Computed values

Q: What does optPBE-vdW give for TiTa2W3 in Cmm2?
A: The formation enthalpy is -0.01 eV/atom.

Task: estimate the rev-vdW-DF2 result for Hf2Pd3Ag in P4mm (remark: doubtful: it includes the strain energy of another functional's geometry).
Answer: formation enthalpy -0.72 eV/atom

Q: What does DFT (PBEsol) give for Cs4RbCuO2Se in P4/mmm?
A: The formation enthalpy is -1.07 eV/atom.

Q: What does HSE06 hybrid DFT give for TaNi2As2 in P-3m1?
A: The formation enthalpy is -0.40 eV/atom.

Q: What does DFT (PBEsol) give for Ca3MoO6 in R3?
A: The formation enthalpy is -2.76 eV/atom.

Task: estimate the DFT (PBEsol) result for Li6TeO6 (lithium orthotellurate) in R-3.
Answer: formation enthalpy -1.82 eV/atom

Task: estimate the RPA@r2SCAN result for VNi in P4/mmm.
Answer: formation enthalpy -0.16 eV/atom

Q: What does DFT-LDA give for RbTaOBr4 in C2?
A: The formation enthalpy is -1.90 eV/atom.

Q: What does DFT-LDA give for Cs2Al2N2S in C2/m?
A: The formation enthalpy is -1.02 eV/atom.

Task: estimate the r2SCAN meta-GGA result for Ti2TaSn in Fm-3m.
Answer: formation enthalpy -0.22 eV/atom

Q: What does r2SCAN meta-GGA give for LaAl3 in Pm-3m?
A: The formation enthalpy is -0.30 eV/atom.
Experimentally, LaAl3 (P63/mmc) has a formation enthalpy of -176 kJ/mol, or -0.456 eV/atom (powder, direct calorimetry).

Task: estimate the SCAN+rVV10 result for Li2ZnGeTe4 in I-4.
Answer: formation enthalpy -0.55 eV/atom